Calculated properties

FeSeO₄ (Pmn2₁, orthorhombic)
functional: HSE06
theoretical direct band gap: 2.77 eV

Pu₂Br₃F₂ (C2/m, monoclinic)
functional: HSE06
theoretical direct band gap: 0.36 eV

Ag3Cl2F (Cmc21)
functional: HSE06
theoretical direct band gap: 2.24 eV
theoretical energy gap including spin-orbit interaction: 1.99 eV

EuAl₃AmO₇ (Cmm2, orthorhombic)
functional: HSE06
theoretical direct band gap: 0.24 eV

huntite-type LaFe₃(BO₃)₄
functional: HSE06
theoretical direct band gap: 3.71 eV

Na₂ScInSi₄O₁₂ (C2, monoclinic)
functional: HSE06
theoretical direct band gap: 6.35 eV
theoretical energy gap including spin-orbit interaction: 6.33 eV

Bi₃Te₄O₁₀Cl₅ (C2/m, monoclinic)
functional: HSE06
theoretical direct band gap: 3.66 eV
theoretical energy gap including spin-orbit interaction: 3.31 eV
theoretical direct band gap with SOC: 3.46 eV

double perovskite NaLaMgTeO₆
functional: HSE06
theoretical direct band gap: 4.74 eV
theoretical energy gap including spin-orbit interaction: 4.72 eV
theoretical direct band gap with SOC: 4.74 eV

BN (P-6m2)
functional: HSE06
theoretical direct band gap: 5.86 eV
theoretical energy gap including spin-orbit interaction: 5.67 eV
measured: optical gap = 6.04 eV (deep-UV cryogenic micro-photoluminescence of the exciton); BN (hexagonal (layered), P63/mmc): smallest direct gap = 6.42 eV (film, 300 K, photocurrent excitation spectroscopy)

YCu₂ScO₂Se₂ (P4mm, tetragonal)
functional: HSE06
theoretical direct band gap: 2.30 eV
theoretical energy gap including spin-orbit interaction: 2.13 eV

Li₆NI₃ (I4/m, tetragonal)
functional: HSE06
theoretical direct band gap: 3.74 eV
theoretical energy gap including spin-orbit interaction: 3.58 eV
theoretical direct band gap with SOC: 3.64 eV

SrTh(CN₂)₃ (R3, rhombohedral)
functional: r2SCAN
theoretical direct band gap: 4.07 eV
theoretical energy gap including spin-orbit interaction: 3.83 eV

MgNiCoF₆ (P3̄1c, trigonal)
functional: HSE06
theoretical direct band gap: 5.22 eV

Rb₂TiSeS₂ (P1̄, triclinic)
functional: r2SCAN+rVV10
theoretical direct band gap: 1.62 eV

NaLiBa2Br6 (P21/c)
functional: r2SCAN+rVV10
theoretical direct band gap: 5.38 eV

Ag₄O₂N₂S (Pna2₁, orthorhombic)
functional: HSE06
theoretical direct band gap: 1.88 eV
theoretical energy gap including spin-orbit interaction: 1.88 eV

C₅H₄BrNO (Pna2₁, orthorhombic)
functional: HSE06
theoretical direct band gap: 4.46 eV
theoretical energy gap including spin-orbit interaction: 4.45 eV

BaAg₂SiTe₂Se₂ (C2, monoclinic)
functional: HSE06
theoretical direct band gap: 0.92 eV
theoretical energy gap including spin-orbit interaction: 0.92 eV
theoretical direct band gap with SOC: 0.92 eV

C16H16N2 (Cc)
functional: HSE06
theoretical direct band gap: 3.85 eV
theoretical energy gap including spin-orbit interaction: 3.81 eV

Rb₂Zn₃F₈ (C2/m, monoclinic)
functional: HSE06
theoretical direct band gap: 6.76 eV
theoretical energy gap including spin-orbit interaction: 6.54 eV

Sr₂MgBiP (Cmc2₁, orthorhombic)
functional: HSE06
theoretical direct band gap: 1.66 eV
theoretical energy gap including spin-orbit interaction: 0.95 eV
theoretical direct band gap with SOC: 1.29 eV

TlFeCl3 (C2/m)
functional: HSE06
theoretical direct band gap: 3.70 eV
theoretical energy gap including spin-orbit interaction: 3.67 eV

La₄O₃N₂ (C2/m, monoclinic)
functional: HSE06
theoretical direct band gap: 2.73 eV
theoretical energy gap including spin-orbit interaction: 2.60 eV

Na2VO(SO4)2 (P212121)
functional: HSE06
theoretical direct band gap: 4.23 eV